First-principles data

MgZnSe2 (P3m1); DFT (PBEsol); θD from the mean sound velocity 244.4 K
wurtzite OZn, biaxially strained by +0.5% in the (0001) plane; DFT (PBEsol); lattice parameter along the a axis 3.248 Å; c-axis lattice parameter 5.189 Å; volumetric mass density 5.703 g/cm3; average nearest-neighbor distance 1.973 Å; distance from zinc to the closest atom in its first coordination shell 1.973 Å; first-shell Zn bond distance (max.) 1.980 Å [experiment: unstrained OZn (P63mc): a = 3.249, c = 5.206 Å, density 5.606 g/cm³ (bulk)]
CsICl2 (R-3m); GW (G0W0 from PBE); calculated lowest direct bandgap 4.789 eV
A15 SiV3 (#223), fixed V3Ge cell; MS2; calculated energy gap 0.00 eV [experiment: unstrained SiV3 (Pm-3n): band gap 0 eV (a metal, no gap)]
Cd2Se3Zn (#119); DFT (PBEsol) (remark: without LO-TO splitting); highest phonon wavenumber at q = 0 (without LO–TO splitting) 205 cm⁻¹
cubic SeZn; Stillinger-Weber (force field); atomic volume 22.8 Å^3/atom [experiment: volume 22.55 Å³/atom (diffraction)]
C2MoNbTi (#160); PET-OMat-S (machine-learned potential); VRH shear modulus G 113.8 GPa; Young's modulus (Voigt–Reuss–Hill average) 292.1 GPa; elastic stiffness c11 424.1 GPa; elastic stiffness c12 113.3 GPa; elastic stiffness c13 142.5 GPa; elastic stiffness c33 381.5 GPa
rock-salt AsY, biaxially strained by -1.5% in the (001) plane; DFT (PBEsol); phonon resistivity ρph perpendicular to c at room temperature 17.54 micro-ohm cm; phonon-limited resistivity along the c axis at room temperature 19.60 micro-ohm cm; electron-phonon mass enhancement parameter λ 0.109; conduction-electron mean free path at room temperature 29.96 nm
AlMo3 (#123); DFT (PBEsol) (remark: without LO-TO splitting); highest phonon wavenumber at q = 0 (without LO–TO splitting) 347 cm⁻¹
NaCl-type BrK, under an applied pressure of 1.5 GPa; DFT (PBE); VRH shear modulus G 8.88 GPa; Young's modulus (Voigt–Reuss–Hill average) 23.27 GPa; elastic stiffness c11 47.62 GPa; elastic stiffness c12 6.78 GPa; elastic stiffness c44 4.69 GPa [experiment: BrK (Fm-3m) at ambient pressure: C44 5.2 GPa (single crystal); BrK (NaCl type, Fm-3m) at ambient pressure: C11 34.68 GPa (single crystal, 298 K, adiabatic); BrK (cubic, Fm-3m) at ambient pressure: Young's modulus 26.9 GPa (single crystal), C12 5.8 GPa (single crystal, 298 K); BrK (rock salt, Fm-3m) at ambient pressure: shear modulus 7.86 GPa (300 K, Hill average of single-crystal constants, ultrasonic pulse)]
ZrIr3 (P63/mmc); PET-OMat-S (machine-learned potential); atomic volume 15.8 Å^3/atom [experiment: ZrIr3 (Pm-3m): volume 15.33 Å³/atom (diffraction)]
CHfN2Nb2 (#164); PET-OMat-S (machine-learned potential); lowest zone-centre optic mode frequency (negative when imaginary) 84.61 cm⁻¹
tetragonal S2Si (#122), biaxially strained by -4.5% in the (001) plane; PBE+D3(BJ); E(ε) − E(0) 6.888 meV atom⁻¹; average in-plane normal stress (+ tensile, − compressive) -1.259 GPa
IrRu3 (#221); PET-OMAD-S (machine-learned potential); polycrystalline shear wave velocity 3.927 km/s; θD from the mean sound velocity 542.5 K
Al2NiRh (#123); DFT (PBEsol); average DOS within approximately ±0.2 eV of the Fermi level 0.419 states/eV per atom; average electron speed at the Fermi level 4.629 10⁵ m/s; VRH shear modulus G 85.96 GPa; Young's modulus (Voigt–Reuss–Hill average) 224.2 GPa; elastic stiffness c11 266.7 GPa; elastic stiffness c12 146.6 GPa
hcp Cd; DFT (PBEsol); atomic volume 20.9 Å^3/atom [experiment: volume 21.59 Å³/atom (diffraction)]